Calculations on neutral K<sub>i</sub> in K<sub>2</sub>NaMnCl<sub>6</sub> [I4/m] (supercell size: 30 atoms) with r2SCAN yield a net spin magnetisation per cell of 13 μB and a maximum local spin moment of 4.305 μB.
Calculations on the (110) face of KVCl<sub>6</sub> [F-43m] (17.0 Å thick layer) with HISS yield an IP of 8.72 eV.
Calculations on the (100) surface of Fe2Zr2CSi2 [C2/m] (4.0 Å film) with PBEsol yield a ⟨d<sub>NN</sub>⟩ of 2.060 angstrom, a z<sub>max</sub> − z<sub>min</sub> of the slab's atomic positions of 3.025 angstrom and a closest atom–atom distance of 1.695 angstrom.
With PET-OMat-S (machine-learned potential), we obtain for Zn4SeTeS2 [Cm] a heat of formation of -0.66 eV atom⁻¹.
Calculations on the (100) face of RuCoNi [C2/m] (20.9 Å thick layer) with r2SCAN yield a ⟨d<sub>NN</sub>⟩ of 2.478 angstrom, a z<sub>max</sub> − z<sub>min</sub> of the slab's atomic positions of 18.93 angstrom and a closest atom–atom distance of 2.429 angstrom.
With PET-OMat-S (machine-learned potential), we obtain for a neutral Pd vacancy in Ba4PdZn3 [Pmm2] (32-atom cell, from the pure elements) an E<sub>f</sub> of 1.44 eV.
Calculations on the (010) face of GaAl<sub>2</sub>N<sub>3</sub> [Cc] (14.1 Å thick layer) with HSE06 yield a theoretical minimum direct band gap of 3.762 eV. Experiment gives GaAl2N3 (alloy, P63mc) a band gap of 4.87 eV (film, optical transmittance and reflectance).
With r2SCAN+D3(BJ)+SOC, we obtain for Nb<sub>14</sub>WZn [P4/mmm] a near-Fermi-level density of states (DOS, window half-width ≈ 0.4 eV) of 1.031 states/eV per atom.
Calculations on the (10-10) face of Sc<sub>3</sub>RuRh<sub>2</sub>Ga<sub>3</sub> [P-62m] (12.6 Å thick layer) with HSE06 yield a theoretical electronic band gap of 0.00 eV.
With r2SCAN+D3(BJ), we obtain for BaBi<sub>2</sub>O<sub>4</sub> [C2/m] a mean interlayer d-spacing of 9.821 angstrom.
With MACE-MPA-0+D3(BJ) (machine-learned potential), we obtain for Rb<sub>2</sub>TlP [Amm2] a mean atomic volume of 36.1 Å³ per atom.
Calculations on neutral V<sub>Se</sub> (site 3 of 7) in NbW<sub>3</sub>Se<sub>7</sub>Te [P3m1] (48 atoms per supercell, pure elements as reference) with optB88-vdW (remark: doubtful: it includes the strain energy of another functional's geometry) yield an E<sub>f</sub> of 3.28 eV.